First-principles data

compound & space group & method & remark & result & experimental value \\
\hline
Zn$_3$Ag$_2$Ca & P6/mmm & r2SCAN meta-GGA & - & Zn–Zn nearest-neighbor distance 2.68 angstrom; Ag–Zn nearest-neighbor distance 2.70 angstrom; Ca–Ag nearest-neighbor distance 3.10 angstrom & - \\
ZrNbP$_3$O$_{12}$ & R3c & r2SCAN meta-GGA & - & per-atom electron population of the occupied Zr(4d) states 1.7; centroid of the occupied Zr 4d PDOS (E$_{VBM}$ = 0) -3.85 eV; per-atom electron population of the occupied Nb(4d) states 2.5; centroid of the occupied Nb 4d PDOS (E$_{VBM}$ = 0) -4.52 eV; per-atom electron population of the occupied P(3p) states 1.0; centroid of the occupied P 3p PDOS (E$_{VBM}$ = 0) -5.08 eV & - \\
NbMnSr$_2$O$_6$ & I4/m & r²SCAN+U & - & mean Mn spin moment together with the spin it induces in its surroundings 4 μ_B & - \\
lithium carbonate & P6$_3$/mcm & r2SCAN meta-GGA & - & mean atomic volume 8 Å^3/atom & Li2CO3 (C2/c): volume 9.74 Å³/atom (diffraction) \\
Sr2AgAs & Fm-3m & HSE06 hybrid DFT & - & computed bandgap energy 0.2 eV & - \\
GdSiBO$_5$ & P3$_1$ & r²SCAN shifted to the HSE06 gap & - & long-wavelength refractive index 1.71; high-frequency relative permittivity 2.91; real refractive index (589 nm) 1.72; long-wavelength birefringence 0.012; 589 nm birefringence 0.013; Abbe no. 91 & - \\
Ru$_2$Fr$_3$O$_8$ & R$\bar{3}$m & r2SCAN meta-GGA & - & enthalpy of formation -1.4 eV atom⁻¹ & - \\
GaZnHf$_2$ & P4/mmm & r2SCAN meta-GGA & - & enthalpy of formation -0.3 eV atom⁻¹ & - \\
KBi2Cl8 & Cmmm & r²SCAN+rVV10 & - & interband part of Im ε(ω) at a photon energy of 0.5 eV 0.00; interband part of Im ε(ω) at a photon energy of 0.75 eV 0.00; interband part of Im ε(ω) at a photon energy of 1 eV 0.00; interband part of Im ε(ω) at a photon energy of 1.25 eV 0.01; interband part of Im ε(ω) at a photon energy of 1.5 eV 0.04; interband part of Im ε(ω) at a photon energy of 2 eV 0.07 & - \\
AlCuLu & P$\bar{6}$2m & r2SCAN meta-GGA & - & reflectance (λ = 450 nm) 54 %; reflectance (λ = 550 nm) 53 %; reflectance (λ = 633 nm) 55 %; reflectance (λ = 650 nm) 56 % & - \\
GaCa$_5$Cl$_5$ & C2/m & r²SCAN+rVV10 & - & hull distance 54 meV per atom; cohesive energy E$_c$ 3.86 eV atom⁻¹; density 2.44 g/cc & - \\
Ag$_5$Zr & C2/m & r2SCAN meta-GGA & - & volume-specific absorption cross-section σ$_{abs}$/V of a small sphere in H₂O (400–700 nm) 21 μm²/μm³; volume-specific absorption cross-section σ$_{abs}$/V of a small sphere in H₂O (700–1350 nm) 4.7 μm²/μm³ & - \\
PdNiAg$_2$O$_4$ & P2/m & r²SCAN+U & - & per-atom electron population of the occupied O(2p) states 5.0; centre of gravity of the occupied O 2p states with respect to the Fermi energy -4.47 eV & - \\
Nb4WMn5 & P4/mmm & r2SCAN meta-GGA & - & reflectance (λ = 450 nm) 61 %; reflectance (λ = 550 nm) 62 %; reflectance (λ = 633 nm) 65 %; reflectance (λ = 650 nm) 64 % & - \\
Rb$_7$H$_5$Se & Cmcm & r²SCAN+rVV10 & - & computed bandgap energy 2.5 eV & - \\
SnInCa$_2$ & P4/mmm & r2SCAN meta-GGA & - & real part ε$_1$ of the complex permittivity for 633 nm light -9.5; optical dielectric constant (imaginary part, 633 nm) 12 & - \\
La6RuIr2Au & R3 & r2SCAN meta-GGA & - & ρλ figure of merit along the worst transport axis 33.5 ×10⁻¹⁶ Ω m² & - \\
NiEuGe$_3$ & I4mm & r2SCAN meta-GGA & - & principal component of the electric field gradient at the europium site 1.13 ×10²¹ V/m²; asymmetry parameter η of the Eu EFG tensor 0.00; magnitude of the Eu quadrupole coupling constant 24.6 MHz; highest nuclear quadrupole resonance frequency of europium 7.39 MHz; principal component of the electric field gradient at the nickel site -1.69 ×10²¹ V/m²; asymmetry parameter η of the Ni EFG tensor 0.00 & - \\
AlZn$_2$PtSr & Imm2 & r2SCAN meta-GGA & metallic, and in good metals electrons carry most of the heat & K/G 2.71; P-wave velocity V$_P$ 3.85 km s⁻¹; speed of sound (transverse waves) 1.92 km s⁻¹; average acoustic velocity 2.15 km s⁻¹; Debye temp. 235 K; κ$_{ph}$,min 0.58 W/m·K & - \\
LaH$_2$I & R$\bar{3}$m & HSE06 hybrid DFT & - & computed minimum direct band gap 3.42 eV; computed band gap in the presence of spin-orbit coupling 3.00 eV; computed minimum direct band gap with spin-orbit coupling 3.38 eV & - \\
AuNdGe & P6$_3$mc & r2SCAN meta-GGA & - & interband part of Im ε(ω) at a photon energy of 3 eV 10; interband part of Im ε(ω) at a photon energy of 5 eV 11 & - \\
In$_3$Pd$_{12}$Sb & P4/mmm & r2SCAN meta-GGA & - & Pd–In nearest-neighbor distance 2.81 angstrom; Pd–Pd nearest-neighbor distance 2.82 angstrom; Pd–Sb nearest-neighbor distance 2.82 angstrom & - \\
Eu$_2$SI & R$\bar{3}$m & r²SCAN+rVV10 & - & Eu–S nearest-neighbor distance 2.87 angstrom; Eu–I nearest-neighbor distance 3.32 angstrom & - \\
Rh$_7$La$_3$P$_4$ & C2/m & r2SCAN meta-GGA & - & reflectance (λ = 450 nm) 46 %; reflectance (λ = 550 nm) 48 %; reflectance (λ = 633 nm) 51 %; reflectance (λ = 650 nm) 51 % & - \\